Computed values

Measurements on HfTiO4 (orthorhombic alpha-PbO2 type, disordered, Pbcn) find a formation enthalpy of -2034 kJ/mol (powder, 298 K, oxide-melt solution calorimetry with tabulated oxide enthalpies).
Q: What does DFT (PBEsol) give for HfTiO4 (hafnium titanate) (P2_12_12)?
A: The heat of formation is -3.28 eV per atom.

In the lab, SnSe (alpha phase monolayer, staggered black-phosphorus type, Pnma) shows a band gap of 2.12 eV (monolayer, film, 4.2 K, scanning tunneling spectroscopy).
Q: What does HSE06@PBE give for a two-dimensional (2D) nanosheet of alpha-stannous selenide (Pnma) (thickness 1 layer) (remark: doubtful)?
A: The calculated band gap E_g is 1.43 eV.

Measurements on RuO2 (P42/mnm) find a work function of 4.9 eV.
Task: estimate the DFT (PBEsol) result for the (110) surface of RuO2 (ruthenia) (Pa-3) (film thickness 5.1 Å).
Answer: workfunction 4.86 eV

Task: estimate the DFT (PBEsol) result for the TaV4 (110) surface (C2/m) (film thickness 8.1 Å).
Answer: workfunction 4.36 eV